Simulation summary

formula & space group & system & functional & remark & result & experimental value \\
\hline
Ge2 Si1 & P3m1, no. 156 & - & GFN1-xTB (tight binding) & - & volume 23.5 Å3/atom & - \\
Li2 P3 & C2/m, no. 12 & at 1.5 GPa & PBE+D3(BJ) & - & maximum distance from Li to its first-shell neighbors 2.510 angstrom; relative volume change -3.162 % & - \\
Si4 Ti1 Zr1 & P2/c, no. 13 & - & r²SCAN & - & formation energy from the elements -0.49 eV/atom & - \\
Al1 C4 Si1 Ti6 & P-6m2, no. 187 & - & r²SCAN+rVV10 & - & density of states N(E) averaged over approximately EF ± 0.4 eV 0.296 states/eV per atom & - \\
Ge3 Si5 & Cm, no. 8 & - & GFN1-xTB (tight binding) & - & volume 22.8 Å3/atom & - \\
Hf1 Nb1 O8 Ti2 & Pmmm, no. 47 & -2.4% biaxial strain in the (001) plane & MACE-MPA-0 (machine-learned potential) & - & E_strain 21.99 meV per atom; mean in-plane stress (negative in compression) -13.26 GPa & - \\
Ge5 Si3 & P3m1, no. 156 & +1% biaxial strain in the (0001) plane & GGA-PBE & - & volume 22.9 Å3/atom & - \\
β-CuI & P63mc, no. 186 & - & LDA & - & volume 25.6 Å3/atom & volume 28.51 Å³/atom (diffraction) \\
Si & C2/m, no. 12 & - & GGA-PBE & - & a 13.93 angstrom; lattice parameter b 3.873 angstrom; unit-cell parameter c 6.369 angstrom; theoretical density 2.188 g/cm^3; average distance from each atom to its closest neighbor 2.352 angstrom; lattice parameter β (conventional cell) 96.84 deg & Si (phase not stated): density 2.33 g/cm³ (p+ diffused layer) \\
B1 In3 P4 & R3m, no. 160 & - & GGA-PBEsol & - & theoretical density 4.543 g/cm^3; average distance from each atom to its closest neighbor 2.329 angstrom; a 3.933 angstrom; unit-cell parameter c 39.21 angstrom; avg. NN distance at the B site (4 neighbors) 2.240 angstrom & - \\
Al8 Cu1 Mo2 Ru1 & Pmm2, no. 25 & -1% biaxial strain in the (001) plane & GGA-PBE & - & computed band-gap energy 0.00 eV & - \\
cubic PbTiO3 & Pm-3m & - & B3LYP & - & computed minimum vertical band gap 3.121 eV & - \\
Al1 In1 P1 Sb1 & Pmm2, no. 25 & +1.2% uniaxial strain along [001] & PBEsol+D3(BJ) & - & lowest optical-branch frequency at the BZ center (negative for an imaginary mode) 59.29 1/cm & - \\
Co2 Mo1 Ti3 & Fmm2, no. 42 & +2% uniaxial strain along [100] & GGA-PBE & - & a 5.051 angstrom; lattice parameter b 8.542 angstrom; unit-cell parameter c 8.066 angstrom; theoretical density 6.822 g/cm^3; average distance from each atom to its closest neighbor 2.517 angstrom; distance from molybdenum to the closest atom in its first coordination shell 2.575 angstrom & - \\
half-Heusler ZrCoSb & F-43m & - & WC & - & computed band-gap energy 1.05 eV & - \\
B3N2Sb & C2/m & - & rev-vdW-DF2 & - & theoretical density 4.405 g/cm^3; average distance from each atom to its closest neighbor 1.632 angstrom; a 13.30 angstrom; lattice parameter b 2.651 angstrom; unit-cell parameter c 8.981 angstrom; lattice parameter β (conventional cell) 119.8 deg & - \\
C1 Ge7 Si8 & C2, no. 5 & -0.75% biaxial strain in the (001) plane & GGA-PBEsol & doubtful: the gap is so narrow that the bands may be inverted & me* 0.27 m₀ & - \\
alpha′-Ag3In & Pm-3m & - & WC+SOC & - & density of states N(E) averaged over approximately EF ± 0.2 eV 0.300 states/eV per atom; average Fermi velocity 12.29 10⁵ m/s & - \\
H2 Ni1 O2 & C2/m, no. 12 & - & r²SCAN+rVV10 & - & volume 7.5 Å3/atom & H2 Ni1 O2 (P-3m1): volume 7.80 Å³/atom (293 K, diffraction) \\
O3 Ru1 Sr1 & C2/m, no. 12 & -1% biaxial strain in the (100) plane & MACE-MPA-0 (machine-learned potential) & - & volume 13.2 Å3/atom & unstrained O3 Ru1 Sr1 (Pnma): volume 12.08 Å³/atom (diffraction) \\
hexagonal GaP & - & +1% biaxial strain in the (0001) plane & GGA-PBEsol & - & E_strain 2.499 meV per atom; mean in-plane stress (negative in compression) 1.893 GPa & - \\
Li9 N1 P2 & R-3m, no. 166 & +3% biaxial strain in the (10-10) plane, other dimensions held & GLLB-SC & - & mh* (harmonic average over directions) 1.100 m₀ & - \\
Cd3 S1 Se1 Te1 & P3m1, no. 156 & -1.5% biaxial strain in the (0001) plane & LDA & - & E_strain 3.675 meV per atom; mean in-plane stress (negative in compression) -1.405 GPa & - \\
Si3CSn2 & P3m1 & - & rev-vdW-DF2 & - & formation energy from the elements 0.37 eV/atom & - \\